We ran HSE06 hybrid DFT on a Hf-for-Zn substitution (HfZn) in chalcopyrite-type ZnSiP2 (1 in 8) (remark: doubtful: a hybrid seldom loses a moment, so this one has probably kept a false state from its start) and found that its computed widest gap in the density of states around EF is 1.512 eV, its computed E_gap (HOMO-LUMO) is 0.000 eV, its total spin moment ms of the cell is 0.000 μ_B and its maximum local spin moment is 0.000 μ_B. Experimentally, ZnSiP2 (chalcopyrite, I-42d) has a band gap of 2.1 eV (earlier experiments on single crystals).